Formula	Symmetry	Case	Method	Remark	Result	experiment
ordered Mg0.5Zn0.5Se	P4/mmm	-	r2SCAN	doubtful	density of states N(E) averaged over approximately EF ± 0.4 eV 0.074 states/eV per atom	-
Cs2TeCl6	Fm-3m	(111) surface, 11.6 Å film	PBE	-	ionization potential (IP) 5.93 eV	-
PbSb2Te4	-	In substituting for Pb in a sheet, 1 in 4	PBEsol	-	vacuum work function 4.77 eV	-
ordered NaCl0.8Br0.2	R-3m	neutral Cl vacancy (VCl) (site 1 of 2), 30-atom cell	r2SCAN	-	net spin magnetization integrated over the cell 1 μB; largest local magnetic moment (spin contribution) 0.021 μB	-
ordered Sc0.5In0.5N	R-3m	(11-20) surface, 6.5 Å film	B3LYP	-	computed direct band gap 1.226 eV	-
ordered Sc0.5Al0.5N	P3m1	(11-20) surface, 5.0 Å film	HSE06	-	computed electronic band gap 2.77 eV	-
Bi3Sb2AsSe3Te6	-	freestanding sheet	r2SCAN	doubtful	ionization potential (IP) 5.69 eV	-
zinc-blende AlAs	-	neutral As vacancy (VAs), 32-atom cell	MS2	-	net spin magnetization integrated over the cell 1 μB; largest local magnetic moment (spin contribution) 0.048 μB	-
NbW2S4Se2	Cm	freestanding sheet, 2 layers	LDA	doubtful	vacuum work function 6.09 eV	-
ordered Hf0.5Ti0.5S2	P2/m	freestanding sheet, 2 layers	r2SCAN+D3(BJ)	-	ionization potential (IP) 6.38 eV	-
CdCl2	Pnnm	(001) surface, 3.9 Å film	PBEsol	-	surface formation energy 0.12 J/m²	-
ordered Al0.5Ga0.5As	P4/mmm	-	PET-OMat-S (machine-learned potential)	-	arithmetic mean of the Voigt and Reuss shear moduli 32.98 GPa; Young's modulus E in the Hill approximation 86.44 GPa; energy relative to the composition-weighted average of AlAs and GaAs in their Fm-3m forms 4.772 meV per atom; Voigt-Reuss-Hill Poisson ratio ν_VRH 0.311; longitudinal acoustic velocity (polycrystalline average) 4.731 km s⁻¹; polycrystalline transverse sound velocity 2.479 km s⁻¹	-
Hg2Zr2P3Cl3	C2/m	-	PBE+D3(BJ)	-	average volume per atom 22.6 Å^3/atom	-
PbGeCTe	P3m1	-	rev-vdW-DF2	-	density of states N(E) averaged over approximately EF ± 0.2 eV 0.241 states/eV per atom; Fermi-surface average of vF 12.14 10⁵ m/s	-
GeSi4C	P3m1	(11-20) surface, 3.6 Å film	PBE	doubtful: it includes the strain energy of another functional's geometry	surface formation energy 0.65 J/m²	-
ordered PtGe0.5Si0.5	P2_1/m	(010) surface, 3.7 Å film	PET-MAD-S 1.6 (machine-learned potential)	-	surface formation energy 0.98 J/m²	-
Ta3Nb3PN5	C2	-	PET-OMAD-S (machine-learned potential)	-	formation energy from the elements -1.10 eV per atom	-
cubic K2SiF6	-	(110) surface, 11.4 Å film	PBE	-	computed electronic band gap 6.86 eV	bulk K2SiF6 (Fm-3m): optical gap 9.6 eV (powder, 7.3 K, exciton peak in synchrotron VUV luminescence excitation spectrum)
ordered Mg0.5Zn0.5O	R-3m	neutral Mg antisite on the Zn site (MgZn), 28-atom cell	PBE	-	computed largest spacing between adjacent energy levels near the Fermi level 2.720 eV; computed highest occupied to lowest unoccupied eigenvalue gap 2.720 eV	Mg0.5Zn0.5O (alloy): band gap 4.5 eV (film)
Fe3Co2Ni	P-3m1	(11-20) surface, 8.0 Å film	r2SCAN+rVV10	-	vacuum work function 4.92 eV	-
Bi3SbTe6	Pm	freestanding sheet, 2 layers	r2SCAN+D3(BJ)	-	mean nearest-neighbor separation 3.056 Å; out-of-plane distance between the outermost atoms 18.00 Å; mean interlayer spacing ⟨d⟩ 10.49 Å	-
rutile SnO2	-	(100) surface, 11.9 Å film	HSE06@PBE	-	electron affinity χ 6.33 eV	SnO2 (P42/mnm): electron affinity 4.8 eV
TiTaC	P3m1	(11-20) surface, 7.6 Å film	optB88-vdW	-	vacuum work function 3.58 eV	-
Fe4Co	R-3m	(10-11) surface, 6.2 Å film	PBEsol	doubtful	density of states N(E) averaged over approximately EF ± 0.2 eV 2.246 states/eV per atom	-